Calculated properties

Mo₂Ru₄CuAl (R3̄m, #166) by r2SCAN+D3(BJ)+SOC → DOS near E_F (about ±0.2 eV) 0.230 states/eV per atom
phi-AgIn2 (I4/mcm), Ta substituting for Ag, 1 in 8 by r2SCAN+D3(BJ)+SOC → DOS near E_F (about ±0.4 eV) 0.439 states/eV per atom
(110)-oriented La₅PSe₄ surface (I4/mmm, #139), 9.0 Å film by MS1 → DOS near E_F (about ±0.2 eV) 0.418 states/eV per atom
BaSi₂ (P6/mmm, #191) by WC → DOS near E_F (about ±0.4 eV) 0.533 states/eV per atom
YPd₂Bi (P4/mmm, #123) by DFT-r2SCAN → theoretical bandgap 0.00 eV
BaAu₂GaSi (Cmme, #67), palladium at the gold position (Pd_Au) (4-fold site), 1 in 12 by BEEF-vdW (remark: doubtful: it includes the strain energy of another functional's geometry) → substitutional energy -0.53 eV
Ba₂MgP₂ (Ibam, #72), oxygen at the phosphorus position (O_P), 1 in 12 by DFT-r2SCAN → lattice constant a 6.959 angstrom, b 13.05 angstrom, c lattice constant 6.453 angstrom, average distance from the dopant site to its 2 nearest neighbors 2.034 angstrom, ΔV/V (per-atom volumes) -2.623 %
BaCu₂Se₂ (Pnma, #62) by PET-OMAD-S (machine-learned potential) → average volume per atom 20.8 Å³/atom [measured: volume 21.78 Å³/atom (diffraction)]
Pd₂AuIn (P4/mmm, #123), nickel at the gold position (Ni_Au), 1 in 8 by DFT-HSE06 → DOS near E_F (about ±0.4 eV) 0.208 states/eV per atom
(112̄0)-oriented Pd₂Cu₇ surface (P3̄1m, #162), 6.8 Å film by DFT-HSE06 → theoretical bandgap 0.00 eV
YPSe₄ (P1̄, #2), two-dimensional crystal, 2 layers by r2SCAN+D3(BJ)-ATM → electron effective mass 0.79 m_0
Sc₄Ir₇Ge₆ (Im3̄m, #229), tungsten at the scandium position (W_Sc), 1 in 8 by DFT-r2SCAN → substitutional energy 4.34 eV
(010)-oriented TiAu₉ surface (C2/m, #12), 4.0 Å film by HSEsol (remark: doubtful: it includes the strain energy of another functional's geometry) → surface energy per unit area 1.26 J/m^2
(100)-oriented PdAl₃ surface (Pnma, #62), 10.1 Å film by DFT (LDA) (remark: doubtful: the cells may differ in a second way, such as a distortion that only some of them made, so their differences needn't come from the stated change) → DOS near E_F (about ±0.2 eV) 0.334 states/eV per atom
Pd3CuIn2 (P4/mmm), (110) surface, 6.9 Å film by r2SCAN+SOC (remark: doubtful: it includes the strain energy of another functional's geometry) → surface energy per unit area 0.95 J/m^2
(110)-oriented TiMnCoGe surface (F4̄3m, #216), 8.1 Å film by WC → highest spin magnetic moment among all atomic sites 2.824 Bohr magnetons
Ca₂Ir₄NiP₃ (P4̄m2, #115) by HISS → DOS near E_F (about ±0.4 eV) 0.394 states/eV per atom
MoNiP (P6̄2m, #189) by BEEF-vdW → heat of formation -0.55 eV atom⁻¹
(110)-oriented Nb₂FePd surface (P4/mmm, #123), 6.0 Å film by DFT-r2SCAN → electron work function 4.19 eV
Pd₄Cu₃Ga₂ (P3̄m1, #164) by PET-OMat-S (machine-learned potential) → single-crystal elastic constant C44 37.85 GPa, Poisson's ratio ν_H in the Hill approximation 0.378, polycrystalline P-wave velocity 4.477 km/s, polycrystalline transverse sound velocity 1.982 km/s, Debye characteristic temperature from elastic data 276.8 K
Au₄In₃Sb (Pmm2, #25), silver at the gold position (Ag_Au) (next to 2 Au, 3 In and 4 Sb), 1 in 16 by SCAN+rVV10 (remark: doubtful: it includes the strain energy of another functional's geometry) → substitutional energy 0.50 eV
Cd₂HgO₃ (R3̄m, #166) by r2SCAN+rVV10 → average volume per atom 14.9 Å³/atom
Ga₂Te₅ (C2/m, #12), two-dimensional crystal, 2 layers by r2SCAN+D3(BJ) → electron affinity (EA) 4.15 eV
MgVPd14 (P4/mmm), neutral Pd vacancy (site 2 of 5), 32-atom cell by DFT-PBEsol → mean outward NN displacement Δr around the defect -0.029 angstrom, maximum host-atom displacement Δr_max 0.041 angstrom